Simulation summary

In₃PAs₂ [Imm2] by PET-OMAD-S (machine-learned potential) => volume per atom 27 Å^3/atom
LaYAl2O6 [R32] by DFT-PBEsol => volume per atom 10 Å^3/atom
CuAl2-type chromium diantimonide by DFT-PBEsol => volume per atom 19 Å^3/atom [lab value: CrSb2 (Pnnm): volume 22.59 Å³/atom (diffraction)]
Sc₂InN₃ [Pmmm] by MACE-MPA-0 (machine-learned potential) => volume per atom 12 Å^3/atom
rock-salt hafnium(IV) carbide by DFT (LDA) => volume per atom 12 Å^3/atom
YGaO3 [I4/mcm] by DFT-PBEsol => volume per atom 11 Å^3/atom
FeCoPd [I4mm] by PET-OMat-S (machine-learned potential) (remark: doubtful: it relaxed to a cell whose proportions differ from the given one's by over 8%) => volume per atom 13 Å^3/atom
LuNi2Ge2 [I4/mmm] by MACE-MPA-0 (machine-learned potential) => volume per atom 16 Å^3/atom